[r2SCAN+D3(BJ)] In3Ga5Al2Sb10 in Pm (remark: doubtful: the gap is so narrow that the bands may be inverted): electron effective mass = 0.03 m_e
[DFT (PBE)] TiHfO4 in #13, (001) face, t_film = 10.2 Å: computed band gap = 2.83 eV [measured: TiHfO4 (orthorhombic, Pbcn): optical gap 3.42 eV (film, annealed, indirect allowed transition, XPS Hf:Ti 0.38:0.62, optical absorption)]
[rev-vdW-DF2] WTaTe4 in #187, iodine substituting for tellurium (next to 3 W), x_I = 6.25% (remark: doubtful: the cells may differ in a second way, such as a distortion that only some of them made, so their differences needn't come from the stated change): density of states within about 0.4 eV of the Fermi level = 0.465 states/eV per atom
[r2SCAN+D3(BJ)] Sb2OS2 in C2/m: lattice constant a = 10.96 Å, lattice constant b = 4.030 Å, lattice constant c = 10.11 Å, density = 4.930 g/cm³, mean distance to the nearest neighbour = 2.285 Å, β of the conventional cell = 102.4 ° [measured: density 4.68 g/cm³ (kermesite)]
[DFT (PBE)] CoNi4Al5 in P4/m, (110) surface, 9.1 Å film: magnetic moment = 0.01 μB/atom
[DFT (PBEsol)] zinc-blende AlP in F-43m: longitudinal speed of sound in a polycrystal = 7.933 km/s, transverse speed of sound in a polycrystal = 4.424 km/s, elastic Debye temperature = 536.3 K [measured: Debye temperature 687 K (300 K)]
[HSE06 hybrid DFT] MoWS2Se2 in #187: computed band gap = 1.38 eV [measured: MoWS2Se2 (alloy, P63/mmc): optical gap 1.74 eV (nanostructure, UV-Vis absorbance)]
[rVV10] MoTe4Br in #2, atomically thin sheet, 1-layer (remark: doubtful): hole mass (harmonic mean over directions) = 0.912 m_e
[DFT (PBEsol)] AgCsBr2 in #11, tellurium substituting for bromine (4-fold site), 1 in every 16 substituted: net spin moment of the cell = 1 μB, largest spin moment on one atom = 0.195 μB
[DFT (PBEsol)] InIrLi2 in #216: density of states within about 0.4 eV of the Fermi level = 0.320 states/eV per atom
[PET-OMAD-S (machine-learned potential)] Sc4InB2N7 in Cm: bulk modulus = 134 GPa
[DFT (PBE)] Zr2Hf2Se3S5, atomically thin sheet: electron affinity = 5.20 eV